Simulation summary

- antiperovskite Mn3ZnN in Pm-3m: r2SCAN formation energy of the most stable exchange antisite pair 1.77 eV
- Bi3NbO7 in C222_1, (010)-oriented surface: r2SCAN valence band maximum below the vacuum level 5.2 eV
- Fe8Al3 in R-3m: PBEsol average volume per atom 11 Å³/atom
- Ni4Cu3 in I4/mmm: r2SCAN (remark: the magnetic order is undecided) largest atom-resolved magnetic moment 0.72 μB, magnetisation μ_0M 0.00 T, unsigned degree of spin polarisation at E_F 0.00 %, energy gain of the FM state over the most stable alternative spin configuration -3 meV per magnetic atom
- Ca3Ni2Ga9 in Immm: r2SCAN mass density 5.81 g cm⁻³, ΔE vs. competing phases 60 meV atom⁻¹, cohesive energy E_c 3.41 eV atom⁻¹, total DOS at the Fermi energy 0.35 per eV per atom
- Ga2GeSe in I-42d, (110)-oriented surface: r2SCAN+rVV10 electron affinity E_ea calculated with a semilocal XC functional 4.08 eV, ionisation potential from a semi-local functional 5.08 eV
- 1T-HfS2: HSE06 calculated smallest direct band-gap energy E_g,dir 2.82 eV, calculated E_g (with SOC) 1.84 eV; vs experimental value: band gap 2.02 eV (300 K, transmittance and thermoreflectance)
- Hg3BeTe4 in I-42m: HSE06+D3 calculated band gap 1.0 eV
- ZnIn2GeN4 in I-42m: G0W0 with spin-orbit coupling calculated band gap 1.5 eV
- La3RhIr in C2/m: r2SCAN K_0 56 GPa
- cubic N2O4 in Im-3, (110) surface: r2SCAN+rVV10 surface formation energy 0.1 J/m2
- YAl3N4 in Cm: r2SCAN donor level depth E_C − E_D (hydrogenic model) 42.3 meV, hydrogenic donor radius 16.5 Å, static permittivity ε_s in the screened Coulomb potential of a point charge 10.3
- Hg3SeS2 in Cc, (13-3)-oriented surface: r2SCAN+rVV10 surface formation energy 0.3 J/m2
- Sr6CdHf(BO3)6 in R-3: r2SCAN modulus of elasticity in shear 42 GPa, E 108 GPa
- YAlSe3 in Cmc2_1: G0W0@r2SCAN calculated QP gap at the G0W0 level 3.37 eV
- Li2In2SiS6 in Cc, (010) surface, atoms: as cut, against: water: band alignment (HSE06, as a correction to r2SCAN+rVV10) HER driving force of conduction-band electrons at pH 7 from HSE06 0.36 eV, band-edge overpotential for oxygen evolution χ(O₂) at pH 7 (HSE06) 1.65 eV, lower of the HSE06 driving forces for hydrogen and oxygen evolution at pH 7 0.36 eV
- monoclinic Bi2Te2O5(TeO3)2: r2SCAN ΔE_f -1.2 eV atom⁻¹
- FeB2O4 in C2/c: HSE06 average volume per atom 8 Å³/atom
- Hf4S in P2/c: r2SCAN magnetic moment 0.0 μ_B/atom
- BaSrBiInO6 in F-43m, (110) surface: r2SCAN surface formation energy 1.1 J/m2
- HoCl2F in C2/c: r2SCAN+rVV10 average volume per atom 20 Å³/atom
- Si2ON2 in Cmc2_1, F_O: the study of a defect (r2SCAN, against HSE06's band edges) defect formation energy for a midgap Fermi level, minimized over the allowed atomic chemical potentials 1.58 eV
- ScZrSn in P4/nmm: r2SCAN modulus of elasticity in shear 36 GPa, E 95 GPa
- Pd3Se4 in Fd-3m, (111)-oriented surface: RPBE RPBE adsorption energy of CO -0.94 eV, RPBE adsorption energy of COOH -0.27 eV, DFT-RPBE adsorption energy of CO relative to that of COOH -0.67 eV
- Ag2Ga2Se3S in C2, Co_Ga: the study of a defect (r2SCAN, along one configuration coordinate) full width at half-maximum (FWHM) of the defect-related PL band at room temperature 0.19 eV
- MgGa2SiN4 in I-42m: the study of doping limits (r2SCAN, against HSE06's band edges) CBM energy minus n-type Fermi-level pinning energy 0.40 eV, E_pin(p-type) − E_VBM 1.71 eV, lower of the n-type and p-type doping limits 0.40 eV
- TiNb5C4 in C2/m, (11-2)-oriented surface: r2SCAN surface formation energy 2.2 J/m2
- Al5Sb3Te3 in Pmm2: r2SCAN (remark: no self-trapped carrier was found) electron self-trapping energy 0.00 eV, self-trapping energy E_ST of an electron polaron on a metal or metalloid atom 0.00 eV
- Ti2TaMo2 in I4/mmm, (001) surface: r2SCAN surface formation energy 1.5 J/m2
- K4MgBr6 in R-3c: HSE06 calculated smallest direct band-gap energy E_g,dir 5.44 eV
- B2 ScCo, (110)-oriented surface: r2SCAN (remark: on (110), with the saddle 0.78 eV below the gas) r2SCAN E_act for surface dissociation of H2O (gas-phase initial state) 0.00 eV
- Hf4GaC3 in P63/mmc: r2SCAN surface formation energy of the most favourable termination of the easiest face at the C-rich extreme 1.64 J/m2, C-rich-limit work function ϕ of the energetically favoured termination of the easiest-to-form face 4.50 eV